Calculated properties

GaSe, isolated sheet, on the lattice of GaTe / DFT-PBEsol / valence band maximum below the vacuum level 5.62 eV
orthorhombic Ga2AlP3 in Imm2, at 8 GPa / DFT-r2SCAN / VRH shear modulus G 57.05 GPa / Hill Young's modulus EH 148.0 GPa / Voigt-Reuss-Hill Poisson ratio ν_VRH 0.297 / longitudinal wave speed cL in a polycrystal 7.202 km/s / transverse elastic wave velocity in the polycrystal 3.870 km/s
CrB-type CaSi / DFT-PBEsol / mean density of states in a window of roughly ±0.2 eV centred on EF 0.464 states/eV per atom / average vF 3.732 10⁵ m/s / free-carrier plasma energy averaged over all directions 3.019 eV / direction-averaged ρλ 24.13 10⁻¹⁶ Ω m²
BaMnO3 in P63mc, -0.75% biaxial strain in the (0001) plane / DFT-PBEsol / average volume per atom 13.2 Å³/atom [observed: unstrained BaMnO3 (P63/mmc): volume 13.03 Å³/atom (diffraction)]
Ga2TeSe in P-6m2, +2.4% biaxial strain in the (0001) plane / DFT (LDA) / average volume per atom 27.2 Å³/atom
fluorite-type CoSi2 in Fm-3m / PET-MAD-S 1.6 (machine-learned potential) / VRH shear modulus G 62.06 GPa / Hill Young's modulus EH 165.4 GPa / stiffness matrix element C11 219.8 GPa / stiffness matrix element C12 137.4 GPa / stiffness matrix element C44 81.68 GPa [observed: Young's modulus 160 GPa, C11 225 GPa (single crystal, 298 K, ultrasonic), C12 138 GPa (single crystal, 298 K, ultrasonic), C44 84 GPa (single crystal, 298 K, ultrasonic)]
monoclinic MoZrHf2C4 in C2/m / DFT (LDA) (remark: doubtful: it includes the strain energy of another functional's geometry) / ΔHf -0.73 eV per atom
trigonal AlIn2N3 in P-3m1 / DFT-PBE (remark: doubtful: it includes the strain energy of another functional's geometry) / ΔHf -0.06 eV per atom